First-principles data

At the DFT-r2SCAN level, CaLuHf2N4 (space group Imma) shows a bulk modulus of 211 GPa.
According to DFT-r2SCAN, trigonal Hf₂CeO₆ (space group P-31m) has a bulk modulus of 170 GPa.
According to DFT-r2SCAN, hexagonal IrCo₅ (space group P-62m) has a bulk modulus of 245 GPa.
At the DFT-r2SCAN level, orthorhombic TaTiGdCaO₇ (space group Imma) shows a bulk modulus of 181 GPa.
At the DFT-r2SCAN level, B3 LiCl shows a bulk modulus of 26 GPa. Experiment gives LiCl (Fm-3m) a bulk modulus of 29.8 GPa.
At the r2SCAN+rVV10 level, monoclinic ordered BeTe₀.₈S₀.₂ (space group Cc) shows a bulk modulus of 66 GPa.
At the r2SCAN+D4 level, 2H-MoS₂ shows a bulk modulus of 53 GPa. As measured, it has a bulk modulus of 53.4 GPa (powder, energy-dispersive synchrotron XRD in a diamond anvil cell).
At the DFT-r2SCAN level, MgSi5C5 (space group P3m1) shows a bulk modulus of 196 GPa.
According to DFT-r2SCAN, cubic Al₃Tl₄Ge₃O₁₂F (space group P-43n) has a bulk modulus of 64 GPa.
According to DFT-r2SCAN, tetragonal PbCs₂Si (space group I4₁/a) has a bulk modulus of 13 GPa.
According to r2SCAN+rVV10, tetragonal Sn₂Sb (space group I4₁/amd) has a bulk modulus of 58 GPa.
According to DFT-r2SCAN, SiC (space group P63) has a bulk modulus of 213 GPa. Measurements on SiC (β (cubic), F-43m) find a bulk modulus of 224 GPa.
At the DFT-r2SCAN level, Zr4N3H (space group Pm-3m) shows a bulk modulus of 231 GPa.
At the r2SCAN+D4 level, rhombohedral CuLiS (space group R-3m) shows a bulk modulus of 68 GPa.
According to DFT-r2SCAN, cubic Y₄C₃ (space group I-43d) has a bulk modulus of 81 GPa.
At the r2SCAN+rVV10 level, tetragonal Bi₄Li₁₀Te₃ (space group P4/mmm) shows a bulk modulus of 33 GPa.
According to r2SCAN+rVV10, Ca3PdO4 (space group Cmce) has a bulk modulus of 126 GPa.
At the DFT-r2SCAN level, tetragonal InCdHgNaTe₄ (space group I-4) shows a bulk modulus of 32 GPa.
According to DFT-r2SCAN, tetragonal Th₅Pb₃O₄ (space group P4/mmm) has a bulk modulus of 96 GPa.
According to r2SCAN+U+rVV10, monoclinic VOF₄ (space group P2₁/m) has a bulk modulus of 17 GPa.
At the r2SCAN+U level, monoclinic Ni₅O₆ (space group C2/m) shows a bulk modulus of 163 GPa.
According to r2SCAN+rVV10, ZrPt3 (space group P63/mmc) has a bulk modulus of 249 GPa.
According to r2SCAN+U, inverse spinel Mn₂NiO₄ (space group P4₁22) has a bulk modulus of 179 GPa. Experimentally, Mn2NiO4 (Fd-3m) has a bulk modulus of 206 GPa.
At the r2SCAN+rVV10 level, trigonal Y₃P₂Te (space group P-3m1) shows a bulk modulus of 83 GPa.
According to DFT-r2SCAN, orthorhombic Nb₃Si₂B₂ (space group Immm) has a bulk modulus of 227 GPa.
According to DFT-r2SCAN, orthorhombic Al₄CO₄ (space group Cmc2₁) has a bulk modulus of 138 GPa.
According to DFT-r2SCAN, Ta2W3Si10 (space group Cccm) has a bulk modulus of 218 GPa.
According to DFT-r2SCAN, YMnGa (space group P-62m) has a bulk modulus of 74 GPa.
At the DFT-r2SCAN level, hexagonal Bi₃YPbSi₃O₁₃ (space group P6₃) shows a bulk modulus of 82 GPa.
At the r2SCAN+rVV10 level, tetragonal Al₂BeSe₄ (space group P-42m) shows a bulk modulus of 59 GPa.
At the DFT-PBEsol level, tetragonal HgBa₄Si (space group I4) shows a bulk modulus of 20 GPa.
At the DFT-r2SCAN level, monoclinic GaNi₈Co₄ (space group C2/m) shows a bulk modulus of 212 GPa.